Computed values

| compound | space group | case | functional | remark | result | measured |
|---|---|---|---|---|---|---|
| Al4GeO8 | C2/m | neutral H interstitial, 26-atom cell, from the pure elements | PBE | doubtful: it includes the strain energy of another functional's geometry | defect formation energy 2.25 eV | - |
| HgN2Sn(11-20) surface | R3m, #160 | d_slab = 7.1 Å | PBEsol | - | mean nearest-neighbour distance 2.050 Å; distance between the top and bottom atomic planes of the slab 6.163 Å; minimum interatomic distance 1.975 Å | - |
| 1T-SnSe2 | P-3m1 | sheet, 5 layers | HSEsol | - | E_vac − E_CBM 5.31 eV | SnSe2 (P-3m1): electron affinity = 5.18 eV (n-type) |
| alpha-ClCs(110) surface | - | d_slab = 8.6 Å | TPSS | - | E_vac − E_CBM 0.83 eV | - |
| Al5InN6 | P3m1, #156 | C_{N} (site 4 of 6), 5.56% C doping | LDA | doubtful: the moment doesn't fit the electron count, so bands are partly filled on this k-mesh | net spin magnetic moment per cell 0.749 μ_B; largest single-site spin moment (m_max) 0.191 μ_B | - |
| Si4Ge3C | P-43m | - | LDA | - | volume per atom 17.4 Å^3/atom | - |
| Si2Ti | - | (001) film, ~9 Å thick, outermost Ti replaced by Ta | PBEsol | - | WF 4.04 eV | - |
| Cd2SSe | P-4m2, #115 | - | PBEsol | - | modulus of rigidity (Hill average) 16.32 GPa; Hill Young's modulus EH 44.69 GPa; energy relative to the composition-weighted average of CdSe and CdS in their F-43m forms 5.754 meV per atom; Poisson's ratio (Voigt–Reuss–Hill average) 0.369; longitudinal wave speed cL in a polycrystal 3.863 km s⁻¹; shear sound speed (polycrystalline) 1.761 km s⁻¹ | - |
| AgAu2Sn(11-20) surface | P-6m2, #187 | d_slab = 8.4 Å | PBEsol | - | WF 4.27 eV | - |
| O6V2Zn | C2, #5 | neutral Vac_{Zn}, supercell size: 36 atoms | PBEsol | - | avg. 1NN radial relaxation around the defect (+ outward, − inward) 0.162 Å; maximum atomic displacement in the host lattice 0.586 Å | - |
| Al6AuLa2Pt(010) surface | Cm, #8 | d_slab = 6.5 Å | PBEsol | - | surface formation energy 1.45 J m-2 | - |
| Cd4S2SeTe(010) surface | Cm, #8 | d_slab = 10.7 Å | PBEsol | - | valence band maximum below the vacuum level 5.62 eV | - |
| VCoSb | F-43m | neutral Co-on-V antisite, 24-atom cell, from the pure elements | PBEsol | doubtful | defect formation energy 0.50 eV | - |
| β-MoSi2 | P6222 | neutral Li interstitial, 27-atom cell | SCAN | - | calculated max. energy gap near EF 0.281 eV; calculated energy separation between the highest filled and lowest empty states 0.000 eV | - |
| zinc blende CdSe | - | - | PBEsol | - | calculated max. energy gap near EF 0.612 eV; calculated energy separation between the highest filled and lowest empty states 0.612 eV | band gap = 1.7 eV (zincblende, 300 K) |
| MgO | - | F_{O}, sublattice concentration 1/16 | r²SCAN+D4 | - | substitutional energy 3.48 eV | - |
| O4Sn3Zn | Pmm2, #25 | sheet, layer number N = 1 | r²SCAN+D3(BJ) | - | calculated Eg (direct) 2.968 eV | - |
| Ge3N4 | I-43d, #220 | neutral Ge_{i}, supercell size: 28 atoms | PBE | - | maximum atomic displacement in the host lattice 0.901 Å | - |
| OsPt4 | R-3m, #166 | - | r²SCAN+SOC | - | D(E) averaged from about 0.4 eV below to about 0.4 eV above EF 1.070 states/eV per atom | - |
| ClNa(110) surface | - | d_slab = 4.0 Å | HSEsol | - | calculated Eg (direct) 5.782 eV | bulk ClNa (Fm-3m): band gap = 8.81 eV |
| N2SiZn | R3m, #160 | Ge_{Si}, sublattice concentration 1/7 | PET-MAD-S 1.6 (machine-learned potential) | - | substitutional energy 1.99 eV | - |
| Ge6SiSn5 | P31m, #157 | - | PBEsol | - | calculated density 5.391 g cm⁻³; mean nearest-neighbour distance 2.539 Å; a-axis length 7.341 Å; c lattice constant 6.978 Å; mean Si–neighbor distance (4 nearest neighbors) 2.418 Å; mean Sn–neighbor distance (4 nearest neighbors) 2.643 Å | - |
| HfSeTe | - | sheet | HSE06 | - | calculated electronic band gap 0.36 eV | - |
| CaO6SrTi2(100) surface | I-42m, #121 | d_slab = 10.8 Å | HSE06 | - | valence band maximum below the vacuum level 7.28 eV | - |
| BiKS2(11-20) surface | R-3m, #166 | d_slab = 8.2 Å | RPBE | - | calculated Eg (direct) 2.068 eV | bulk BiKS2 (alloy, Fm-3m): band gap = 1.23 eV (diffuse reflectance) |
| AlAs4In4P | Imm2, #44 | - | vdW-DF | doubtful: the gap is so narrow that the bands may be inverted | average electron effective mass 0.03 m0 | - |
| SSeSn | Cm, #8 | sheet, 2 layers thick | PBEsol+D3(BJ) | doubtful | valence band maximum below the vacuum level 5.99 eV | - |
| Ge2Si4W3(100) surface | C2/m, #12 | d_slab = 5.9 Å | PBE | doubtful: it includes the strain energy of another functional's geometry | surface formation energy 2.24 J m-2 | - |
| AlBN2 | P3m1 | neutral B-on-N antisite (next to 1 Al and 3 B), 36-atom cell | PBEsol | - | avg. 1NN radial relaxation around the defect (+ outward, − inward) 0.063 Å; maximum atomic displacement in the host lattice 0.141 Å | - |
| IrSbTe | Pca21 | - | PBEsol | - | volume per atom 21.9 Å^3/atom | - |
| HfTaCr4N6 | P3m1 | Ru substituting for Cr (site 2 of 4), 25% Ru | PBE | not the ground state; doubtful | D(E) averaged from about 0.4 eV below to about 0.4 eV above EF 0.584 states/eV per atom; net spin magnetic moment per cell 6.1 μ_B | - |
| AlAs2K2Na(010) surface | Ibam, #72 | d_slab = 7.6 Å | PBE | - | surface formation energy 0.16 J m-2 | - |